First-principles data

Task: estimate the DFT (PBEsol) result for monoclinic Fe$_{4}$PtNi$_{3}$ (C2/m, no. 12) (biaxially strained by +2% in the (001) plane).
Answer: maximum distance from Pt to its first-shell neighbors 2.591 Å and lattice strain perpendicular to the (001) planes -1.181 %

Q: What does DFT (PBEsol) give for tetragonal PbSn (P4/mmm, no. 123)?
A: The calculated E$_{gap}$ is 0.0 eV.

When unstrained C (Fd-3m) is measured, the smallest direct gap is 7.3 eV (ultraviolet reflectance with Kramers-Kronig analysis).
Q: What does AM05 give for C (Fd-3m) (+3.6% biaxial strain in the (001) plane)?
A: The calculated minimum direct energy gap is 4.642 eV.

Task: estimate the DFT-LDA result for cubic neodymium monoselenide (NdSe) (Fm$\bar{3}$m, no. 225) (using the NdTe cell parameters).
Answer: net magnetization 2.0 μ_B/atom

Q: What does PBE0 give for cubic ordered Sn$_{0.125}$Si$_{0.875}$ (P$\bar{4}$3m, no. 215) (+1% biaxial strain in (001), no Poisson relaxation)?
A: The calculated E$_{gap}$ is 1.5 eV.

Task: estimate the SevenNet-l3i5+D3(BJ) (machine-learned potential) result for MgCd3Zn2Te6 (P3m1) (+2% biaxial strain in the (0001) plane).
Answer: mean atomic volume 33 Å^3/atom

Task: estimate the r2SCAN+rVV10 result for tetragonal germanium(II) oxide (GeO) (P4/nmm, no. 129) (remark: doubtful: the cell is unstable against strain in DFT).
Answer: elastic stiffness c11 138.2 GPa, elastic stiffness c12 147.6 GPa, elastic stiffness c13 9.97 GPa, elastic stiffness c33 53.50 GPa and elastic stiffness c44 36.98 GPa

Q: What does DFT (PBEsol) give for GaAlP2 (Pmn21) (-3% biaxial strain in the (001) plane)?
A: The frequency of the lowest Γ-point optical mode (negative values denote imaginary frequencies) is 88.03 1/cm, the direction-averaged optical dielectric constant is 9.373 and the long-wavelength index of refraction (isotropic average) is 3.062.

Q: What does MACE-MPA-0 (machine-learned potential) give for orthorhombic AlMo (Cmmm, no. 65)?
A: The formation energy is -0.1 eV/atom.

Q: What does DFT (PBEsol) give for rhombohedral NaAuC$_{2}$N$_{2}$ (R$\bar{3}$, no. 148) (biaxially strained by +0.5% in the (0001) plane)?
A: The calculated minimum direct energy gap is 1.281 eV.

As measured, Ga2O3 (monoclinic beta, C2/m) has a = 12.219, b = 3.04, c = 5.805 Å (ceramic, powder XRD, on the paper's own axes). As measured, unstrained Ga2O3 (beta, C2/m) has a density of 5.88 g/cm³.
Task: estimate the DFT (PBEsol) result for beta-gallium(III) oxide (C2/m, no. 12) (biaxially strained by -2% in the (100) plane).
Answer: a-axis length 12.54 Å, b-axis length 2.989 Å, c-axis length 5.697 Å, ρ 5.976 g cm⁻³, average nearest-neighbor distance 1.857 Å and min. Ga–1NN distance 1.830 Å

Task: estimate the BLYP result for hexagonal Ta$_{2}$TiN$_{3}$ (P$\bar{6}$m2, no. 187) (at 4 GPa).
Answer: mean atomic volume 11 Å^3/atom

Task: estimate the DFT (PBEsol) result for orthorhombic Co$_{3}$Cu$_{3}$Sn$_{2}$ (Amm2, no. 38) (biaxially strained by -3% in the (001) plane).
Answer: mean atomic volume 13 Å^3/atom

As measured, Cd2ZnSe3 (alloy, P63mc) has a band gap of 1.99 eV (295 K, photoluminescence).
Task: estimate the HSE06@PBE result for trigonal Cd$_{2}$ZnSe$_{3}$ (P3m1, no. 156).
Answer: calculated minimum direct energy gap 1.517 eV

Q: What does EAM (force field) give for trigonal PtCu$_{2}$ (P$\bar{3}$m1, no. 164) (+1.5% biaxial strain in (0001), no Poisson relaxation)?
A: The E(ε) − E(0) is 5.900 meV per atom and the half-trace of the in-plane stress tensor (compression negative) is 4.866 GPa.

Task: estimate the r2SCAN meta-GGA result for tetragonal spinel ZnV$_{2}$O$_{4}$.
Answer: net magnetization 0.0 μ_B/atom

Task: estimate the PET-OMat-S (machine-learned potential) result for trigonal In$_{4}$GaAlN$_{6}$ (P3m1, no. 156) (uniaxial strain ε = -1% along [11$\bar{2}$0]).
Answer: E(ε) − E(0) 0.788 meV per atom and σ (uniaxial, tension positive) -1.787 GPa

Task: estimate the PET-OMAD-S (machine-learned potential) result for L12 Pd$_{3}$Au.
Answer: G$_{Hill}$ 39.98 GPa, E$_{Hill}$ 111.4 GPa, elastic stiffness c11 201.1 GPa, elastic stiffness c12 158.9 GPa, elastic stiffness c44 61.25 GPa and polycrystalline Poisson's ratio ν (Hill average) 0.393

Q: What does DFT (PBEsol) give for orthorhombic ordered Zr$_{0.5}$Ti$_{0.5}$O$_{2}$ (Cmmm, no. 65)?
A: The maximum distance from Ti to its first-shell neighbors is 1.993 Å.

Q: What does DFT-LDA give for orthorhombic TaIrSi$_{2}$ (Pmc2$_{1}$, no. 26)?
A: The formation energy is -0.4 eV/atom.

Task: estimate the DFT (PBEsol) result for orthorhombic HfVO$_{4}$ (Cmmm, no. 65) (+3% biaxial strain in (001), no Poisson relaxation).
Answer: calculated E$_{gap}$ 0.0 eV

Task: estimate the rVV10 result for orthorhombic AlBN$_{2}$ (Pmm2, no. 25) (at 6 GPa).
Answer: electron effective mass 0.48 mₑ

Q: What does revPBE+D3(BJ) give for GaBAsSb (R3m)?
A: The direction-averaged hole mass m$_{h}$ (harmonic mean) is 0.137 mₑ.

Task: estimate the DFT (PBE) result for monoclinic Zr$_{3}$Ti$_{3}$WN$_{7}$ (Cm, no. 8).
Answer: ρ 7.663 g cm⁻³, average nearest-neighbor distance 2.154 Å, a-axis length 9.859 Å, b-axis length 4.435 Å, c-axis length 7.006 Å and angle β between the conventional lattice vectors a and c 98.46 °

Q: What does DFT-LDA give for Ga6PAs3Sb2 (Cm) (remark: doubtful: it includes the strain energy of another functional's geometry)?
A: The formation energy is 0.0 eV/atom.

Task: estimate the PW91 result for cubic hafnium oxysulfide (HfOS) (P2$_{1}$3, no. 198).
Answer: calculated minimum direct energy gap 3.549 eV

Task: estimate the PBE+D3 result for Sr2PbSnO6 (I4/m) (at 6 GPa).
Answer: mean atomic volume 14 Å^3/atom

Q: What does r2SCAN meta-GGA give for orthorhombic H$_{2}$MnFeO$_{4}$ (Pmc2$_{1}$, no. 26) (at 4 GPa)?
A: The electronic DOS in a window of about ±0.4 eV centered on the Fermi energy is 0.233 states/eV per atom, the spin polarization around the Fermi energy is -100 % and the largest single-site spin moment (m$_{max}$) is 3.976 μB.

Q: What does HSE06 hybrid DFT give for a sheet of PtAsF (+3% uniaxial strain in its plane, at right angles to a shortest lattice vector, other dimensions held)?
A: The calculated minimum direct energy gap is 3.009 eV.

Q: What does DFT (PBEsol) give for hexagonal ordered Ge$_{1.5}$Si$_{1.5}$N$_{4}$ (P$\bar{6}$, no. 174) (-3% uniaxial deformation along [11$\bar{2}$0], cell otherwise fixed)?
A: The calculated E$_{gap}$ is 3.4 eV.

Task: estimate the r2SCAN meta-GGA result for Pd8PI (P-4).
Answer: electronic DOS in a window of about ±0.2 eV centered on the Fermi energy 0.456 states/eV per atom

Q: What does PET-OMAD-S+D3(BJ) (machine-learned potential) give for trigonal TiSn$_{3}$S$_{4}$Se$_{4}$ (P3m1, no. 156)?
A: The frequency of the lowest Γ-point optical mode (negative values denote imaginary frequencies) is 20.63 1/cm.